First-principles data

Ga$_{3}$AlN$_{4}$ [Cm, No. 8] by r²SCANh → calculated band gap E$_{g}$ 3.7 eV [expt.: Al0.25Ga0.75N (alloy): optical gap = 4.2 eV (film, nanostructure, 10 K, approximate absorption edge, waveguide layer in GaN quantum dot heterostructure, photoluminescence excitation)]
Cs$_{3}$BAs$_{2}$ [C2/c, No. 15] by HSE06 hybrid DFT → calculated band gap E$_{g}$ 2.2 eV [expt.: Cs3BAs2 (monoclinic): band gap = 1.8 eV (single crystal)]
NaLi$_{15}$Ta$_{16}$O$_{48}$ [P$\bar{1}$, No. 2] by r²SCANh → calculated band gap E$_{g}$ 4.7 eV
1T-zirconium diselenide [P$\bar{3}$m1, No. 164] by HSE06 hybrid DFT → calculated band gap E$_{g}$ 1.0 eV [expt.: band gap = 1.2 eV]
magnesium niobate [P2$_{1}$/c, No. 14] by HSE06 hybrid DFT → calculated band gap E$_{g}$ 4.1 eV [expt.: MgNb2O6 (Pbcn): optical gap = 4.2 eV (single crystal, 15 K, optical absorption edge)]
Gd2Cu2Tl [Cmmm] by r2SCAN meta-GGA → calculated band gap E$_{g}$ 0.0 eV
MnWO4 [P2/c] by r²SCAN+U+rVV10 → calculated band gap E$_{g}$ 2.5 eV
BiCu$_{2}$O$_{4}$ [I4$_{1}$/a, No. 88] by r²SCAN+U → calculated band gap E$_{g}$ 0.5 eV
Ba$_{2}$Mg$_{2}$Al$_{15}$ [R$\bar{3}$m, No. 166] by r²SCAN+rVV10 → calculated band gap E$_{g}$ 0.0 eV
CdAlAsSe [R3m, No. 160] by evGW0 → calculated band gap E$_{g}$ 2.4 eV
KZnScTe$_{3}$ [Cmcm, No. 63] by HSE06 hybrid DFT → calculated band gap E$_{g}$ 1.7 eV
Hg2CdTeSe2 [Imm2] by HSE06 hybrid DFT → calculated band gap E$_{g}$ 0.3 eV
Pb$_{2}$TmSbO$_{6}$ [C2/c, No. 15] by r²SCANh (remark: 4f levels left out) → calculated band gap E$_{g}$ 4.0 eV
sodium thiocyanate [Pnma, No. 62] by HSE06 hybrid DFT → calculated band gap E$_{g}$ 5.3 eV
Al2Te3 [Cc] by DD-r²SCANH with spin-orbit coupling → calculated band gap E$_{g}$ 2.4 eV [expt.: Al2Te3 (phase not stated): band gap = 2.5 eV]
PZT 50/50 [P4mm, No. 99] by r²SCAN+rVV10 → calculated band gap E$_{g}$ 2.8 eV